First-principles data

We ran PBE+D3(BJ)-ATM on zinc-blende gallium mononitride (-2.4% biaxial strain in the (001) plane) (remark: without LO-TO splitting) and found that its highest-frequency Γ mode without LO–TO splitting is 559 cm^-1. In experiments on unstrained GaN (F-43m), the highest zone-centre phonon is 552 cm⁻¹.
When orthorhombic antimony sulfide bromide (Pnma) (+1% biaxial strain in the (010) plane) is calculated with PBE+D3(BJ), the maximum first-shell bond length around antimony is 2.941 Å and the relative change in the (010) interplanar spacing is -0.403 %.
When Ta2W (Fmmm) (+1.5% uniaxial strain along [100]) is calculated with EAM (force field), the average volume per atom is 17 Å³/atom.
We ran PBEsol on PbZnSeTe (Fmmm) (at 4 GPa) and found that its cell length a is 7.293 Å, its b-axis lattice constant is 8.999 Å, its unit-cell edge length c is 11.31 Å, its density is 8.572 g/cm^3, its average nearest-neighbor distance ⟨d_NN⟩ is 2.859 Å and its shortest center-to-vertex distance in the Pb coordination polyhedron is 2.820 Å.
We ran PET-MAD-S 1.6 (machine-learned potential) on beta-AlGaO3 (+5.4% shear strain between [001] and [010]) and found that its strain energy per atom is 5.142 meV per atom and its τ is 3.024 GPa.
When cubic titanium(IV) carbide (F-43m) (on the lattice of SnC) is calculated with PET-OMat-S (machine-learned potential), the bulk modulus K is 67 GPa. Experiment gives unstrained TiC (cubic, Fm-3m) a bulk modulus of 242 GPa (polycrystal, 293 K).
When hexagonal Pb6SiO8 (P6_3mc) is calculated with PBE (remark: doubtful: it includes the strain energy of another functional's geometry), the formation enthalpy is -1.4 eV per atom.
We ran revPBE+D3(BJ) on PbFCl-type calcium hydride bromide (+2% biaxial strain in the (001) plane) and found that its average volume per atom is 18 Å³/atom. Experiment gives unstrained CaHBr (P4/nmm) a volume of 19.62 Å³/atom (diffraction).